DFT results

Q: What does PET-MAD-S 1.6 (machine-learned potential) give for NbTaC$_{2}$ in P$\bar{6}$m2 (remark: without LO-TO splitting)?
A: The top zone-centre optical mode is 694 cm⁻¹.

Q: What does PET-OMat-S (machine-learned potential) give for rhombohedral NaN$_{3}$ (at 3 GPa) (remark: without LO-TO splitting)?
A: The top zone-centre optical mode is 2283 cm⁻¹.

Task: estimate the PET-OMAD-S (machine-learned potential) result for hexagonal HfB$_{2}$ (remark: without LO-TO splitting).
Answer: top zone-centre optical mode 764 cm⁻¹

Q: What does LDA give for AlCuRh$_{2}$ in P4/mmm (remark: without LO-TO splitting)?
A: The top zone-centre optical mode is 327 cm⁻¹.

Task: estimate the PET-MAD-S 1.6 (machine-learned potential) result for CuAgIrRh in P3m1 (remark: without LO-TO splitting).
Answer: top zone-centre optical mode 235 cm⁻¹

Q: What does PBEsol give for MoSiC$_{2}$ in R3m (remark: without LO-TO splitting)?
A: The top zone-centre optical mode is 780 cm⁻¹.

Task: estimate the PET-MAD-S 1.6 (machine-learned potential) result for Ca$_{3}$SbCl$_{3}$ in Pm$\bar{3}$m (remark: without LO-TO splitting).
Answer: top zone-centre optical mode 260 cm⁻¹

Q: What does PBEsol give for Bi2O2S in P-3m1 (remark: without LO-TO splitting)?
A: The top zone-centre optical mode is 376 cm⁻¹.

Task: estimate the MACE-MPA-0 (machine-learned potential) result for Al2CGe in P63/mmc (remark: without LO-TO splitting).
Answer: top zone-centre optical mode 480 cm⁻¹

Task: estimate the PET-OMAD-S (machine-learned potential) result for antifluorite Na$_{2}$O (remark: without LO-TO splitting).
Answer: top zone-centre optical mode 274 cm⁻¹

Task: estimate the PBEsol result for α-AlF$_{3}$ (at 2.5 GPa) (remark: without LO-TO splitting).
Answer: top zone-centre optical mode 687 cm⁻¹

Q: What does LDA give for cubic LaH$_{2}$ (+2% biaxial strain in the (001) plane) (remark: without LO-TO splitting)?
A: The top zone-centre optical mode is 969 cm⁻¹.

In the lab, GaP (F-43m) at ambient pressure shows a highest zone-centre phonon of 366 cm⁻¹ (300 K, infrared reflectivity).
Task: estimate the PBEsol result for 3C-GaP (at 8 GPa) (remark: without LO-TO splitting).
Answer: top zone-centre optical mode 392 cm⁻¹

Q: What does PBEsol give for Al$_{2}$Li$_{3}$ in R$\bar{3}$m (remark: without LO-TO splitting)?
A: The top zone-centre optical mode is 397 cm⁻¹.

Task: estimate the MACE-MPA-0 (machine-learned potential) result for ZrWN in P3m1 (remark: without LO-TO splitting).
Answer: top zone-centre optical mode 350 cm⁻¹

Q: What does PBEsol give for AuCu3-type Pt$_{3}$Y (remark: without LO-TO splitting)?
A: The top zone-centre optical mode is 203 cm⁻¹.

As measured, AlN (F-43m) has a highest zone-centre phonon of 646 cm⁻¹ (film, infrared spectroscopic ellipsometry).
Task: estimate the PBEsol result for w-AlN (remark: without LO-TO splitting).
Answer: top zone-centre optical mode 715 cm⁻¹

In experiments on unstrained MoP (P-6m2), the highest zone-centre phonon is 409 cm⁻¹ (single crystal, Raman at room temperature).
Q: What does r²SCAN give for MoP in P-6m2 (-1.5% uniaxial strain along [11-20]) (remark: without LO-TO splitting)?
A: The top zone-centre optical mode is 413 cm⁻¹.

Experiment gives unstrained Sn (β-Sn, I41/amd) a highest zone-centre phonon of 132.5 cm⁻¹ (Γ5 mode, neutron scattering).
Q: What does GFN1-xTB (tight binding) give for β-Sn in I41/amd (+0.8% biaxial strain in the (001) plane) (remark: without LO-TO splitting)?
A: The top zone-centre optical mode is 200 cm⁻¹.

Q: What does r²SCAN give for AlB2-type TiB2 in P6/mmm (-1.2% uniaxial strain along [1-100]) (remark: without LO-TO splitting)?
A: The top zone-centre optical mode is 930 cm⁻¹.

In the lab, BN (F-43m) shows a highest zone-centre phonon of 1055 cm⁻¹ (zinc blende, UV Raman).
Q: What does PBEsol give for c-BN (remark: without LO-TO splitting)?
A: The top zone-centre optical mode is 1049 cm⁻¹.

Q: What does PBEsol give for marcasite-type FeSe$_{2}$ (+1.2% biaxial strain in the (100) plane) (remark: without LO-TO splitting)?
A: The top zone-centre optical mode is 318 cm⁻¹.

Q: What does PBEsol give for ZnMgO$_{2}$ in P$\bar{6}$m2 (-2% uniaxial strain along [1-100]) (remark: without LO-TO splitting)?
A: The top zone-centre optical mode is 522 cm⁻¹.

Task: estimate the PBE+D3(BJ) result for AlMgSi in P4/nmm (remark: without LO-TO splitting).
Answer: top zone-centre optical mode 379 cm⁻¹